compound	symmetry	system	experiment	theory	remark	result
Ca1 Cd1 Ge1	P4/nmm, No. 129	-	-	GGA-PBEsol	-	DOS within ~0.2 eV of E_F 0.213 states/eV per atom; modulus of rigidity (Hill average) 32.77 GPa; E_VRH 81.80 GPa; c11 106.3 GPa; c12 21.73 GPa; c13 32.55 GPa
spinel MgV₂O₄	-	-0.8% uniaxial strain parallel to [001]	MgV2O4 (Fd-3m): ordered moment = 0.47 μB (for V, the component along c, at a low temperature, by neutron diffraction, on a single crystal)	rev-vdW-DF2+U	not the ground state	DOS within ~0.4 eV of E_F 0.457 states/eV per atom; electron spin polarization in an energy window around E_F 100 %; largest atomic spin magnetic moment 1.894 Bohr magnetons
Ge2 S6 Sn1	C2/c, No. 15	-	-	MACE-MPA-0+D3(BJ) (machine-learned potential)	-	softest optical mode frequency at q = 0 (negative if unstable) 50.53 1/cm
ordered Sn₀.₂₅Si₀.₇₅	Imm2, No. 44	[001] axis strained by +1.6%, remaining dimensions unchanged	-	GGA-PBEsol	without LO-TO splitting	top zone-centre optical mode 454 1/cm
BaSi (barium monosilicide)	Cmcm, No. 63	-	-	GGA-PBEsol	-	DOS within ~0.2 eV of E_F 0.362 states/eV per atom
Pd5Ge7	I4mm	-	-	GGA-PBEsol	-	DOS within ~0.4 eV of E_F 0.388 states/eV per atom; modulus of rigidity (Hill average) 34.58 GPa; E_VRH 95.02 GPa; c11 181.0 GPa; c12 105.1 GPa; c13 97.82 GPa
Fe3 Pb1 Sn2	P6/mmm, No. 191	-	-	MACE-MPA-0 (machine-learned potential)	not the ground state	formation enthalpy 0.12 eV per atom
Ag4 Hf1 Mg1	Cmmm, No. 65	pressure: 6 GPa	-	GGA-PBEsol	-	V/N 16.7 A^3/atom
Hg1 La1 Mg2 P3	P6₃/mmc, No. 194	-	-	HSE	-	computed band gap 0.49 eV
Au2GeSTe2	P3m1	on the lattice of In2GeSTe2	-	M06-SX	doubtful: a control may not isolate what it is meant to, or may not be quite as described	DOS within ~0.2 eV of E_F 0.370 states/eV per atom
In1 Mg1 Ni2	P4/mmm, No. 123	-	-	DFT-LDA	-	DOS within ~0.2 eV of E_F 0.583 states/eV per atom; mean Fermi speed 5.051 10⁵ m/s
In1 O1 Y3	Pm3̄m, No. 221	-	-	BEEF-vdW	without LO-TO splitting	top zone-centre optical mode 372 1/cm
ordered Ba₀.₈Ca₀.₂Te	I4/mmm, No. 139	-	-	GGA-PBEsol	doubtful	m_e* 0.36 m_e
K1 Rb1 Sn1 Zn1	P2₁/m, No. 11	+3.6% biaxial strain parallel to (001), zero out-of-plane strain	-	CHGNet 0.3.0+D3(BJ) (machine-learned potential)	doubtful: it relaxed to a cell whose proportions differ from the given one's by over 8%; without LO-TO splitting	top zone-centre optical mode 138 1/cm
ordered Mg₀.₅Cd₀.₅O	R3m, No. 160	pressure: 8 GPa	-	PBEsol0	-	computed band gap 2.85 eV
Ba1 Ca2 O6 Se1	R3̄, No. 148	ε_biax = -2% in the (0001) plane	-	r²SCAN	-	unit cell dimension a 5.860 angstrom; lattice constant c 13.97 angstrom; mass density 4.706 g/cm^3; ⟨d_NN⟩ 1.980 angstrom; distance from selenium to the closest atom in its first coordination shell 1.807 angstrom; first-shell Se bond distance (max.) 1.807 angstrom
Ba1 Ni2 P2	I4/mmm, No. 139	pressure: 3 GPa	-	GGA-PBEsol	without LO-TO splitting	top zone-centre optical mode 353 1/cm
Br3 Cu1 Fr4	Cmmm, No. 65	-	-	HSE	-	computed lowest direct bandgap 2.795 eV
half-Heusler HfRhAs	F4̄3m, No. 216	-	-	PET-OMAD-S+D3(BJ) (machine-learned potential)	-	formation enthalpy -0.96 eV per atom
F1 Na3 O4 Se1	P4̄3m, No. 215	-	-	HSE	-	unit cell dimension a 5.040 angstrom; mass density 2.996 g/cm^3; ⟨d_NN⟩ 1.997 angstrom
monoclinic aluminium niobate	-	+2% biaxial strain parallel to (001), zero out-of-plane strain	-	revPBE0	-	computed band gap 5.84 eV
As1 Ga4 N2 P1	R3m, No. 160	-	-	r²SCAN	without LO-TO splitting	top zone-centre optical mode 627 1/cm
SrCaCl2	R-3m	-	-	HSE	without LO-TO splitting	top zone-centre optical mode 192 1/cm
Mg4ZnSe5	R3m	-	-	HISS	without LO-TO splitting	top zone-centre optical mode 342 1/cm
Pd1 Pt3 Se4	C2/m, No. 12	-	-	SOGGA	-	computed band gap 0.00 eV
Ag1 Si1 Sr1	P6₃/mmc, No. 194	in the SrCuSi lattice	-	r²SCAN	-	softest optical mode frequency at q = 0 (negative if unstable) 72.05 1/cm
LiSrN	P42/mmc	-	-	GGA-PBEsol	-	formation enthalpy -0.58 eV per atom
ordered Ga₂Se₂.₅S₀.₅	Cm, No. 8	-	-	HSE	-	max. Γ phonon freq. (computed cell) 351.4 1/cm; enthalpy of mixing ΔH_mix from the Cm end members Ga₂S₃ and Ga₂Se₃ 5.069 meV/atom
Ca2 Se3 Y1	C2/m, No. 12	-	-	r²SCAN	-	V/N 25.1 A^3/atom
Al1 Ga2 In3 N6	Pmm2, No. 25	-	-	r²SCAN	without LO-TO splitting	top zone-centre optical mode 709 1/cm
Bi1 Cu1 Pb1	F4̄3m, No. 216	-	-	M06-SX	-	computed band gap 0.00 eV
TiTaSi4	F222	-	-	GGA-PBEsol	-	formation enthalpy -0.63 eV per atom